[HSE06] intermetallic HfNbZn2 in Fm-3m, cubic: mean atomic volume = 17.0 A^3/atom
[PBEsol] sodium hafnate in C2/c, monoclinic: mean atomic volume = 14.7 A^3/atom
[PBEsol] lanthanum hafnium niobium oxide (LaHfNbO6) in P-31c, trigonal, biaxial ε∥ = -1%, (0001) plane: mean atomic volume = 14.0 A^3/atom
[r2SCAN] Ba6ZrSe6S2 in I4/mmm, tetragonal: mean atomic volume = 36.1 A^3/atom
[PET-OMAD-S (machine-learned potential)] HfSi2GeO8 in Cmm2: mean atomic volume = 9.3 A^3/atom
[SG4] intermetallic LaCu2In3 in P6/mmm, hexagonal: mean atomic volume = 20.8 A^3/atom
[PET-MAD-S 1.6 (machine-learned potential)] tungsten zinc sulfide (W2ZnS4) in Fd-3m, cubic: mean atomic volume = 17.8 A^3/atom
[r2SCAN+D3(BJ)] barium strontium vanadium oxide (Ba2SrV2O8) in R-3m, rhombohedral: mean atomic volume = 15.2 A^3/atom
[LDA] NbS2 in R-3m, -1.5% biaxial strain in the (0001) plane: mean atomic volume = 18.0 A^3/atom
[TM] strontium zinc gallium silicide (SrZn2GaSi) in I4mm, tetragonal: mean atomic volume = 18.8 A^3/atom
[PET-OMat-S+D3(BJ) (machine-learned potential)] As4Se3 in Pnma: mean atomic volume = 26.8 A^3/atom
[r2SCAN+rVV10] lanthanum oxide in R-3c, rhombohedral: mean atomic volume = 17.4 A^3/atom [experiment: La2O3 (Ia-3): volume 18.62 Å³/atom (diffraction)]
[r2SCAN+rVV10] lithium lead sulfide (Li2Pb2S3) in C2/m, monoclinic: mean atomic volume = 22.3 A^3/atom
[PET-MAD-S 1.6 (machine-learned potential)] CdBi2SiN4 in I-42m, tetragonal, external pressure of 10 GPa: mean atomic volume = 15.0 A^3/atom
[LDA] Ti6InPb in Pm-3: mean atomic volume = 17.0 A^3/atom
[PET-OMAD-S (machine-learned potential)] intermetallic Ti5Zn in P4/mmm, tetragonal (remark: doubtful: it relaxed to a cell whose proportions differ from the given one's by over 8%): mean atomic volume = 16.0 A^3/atom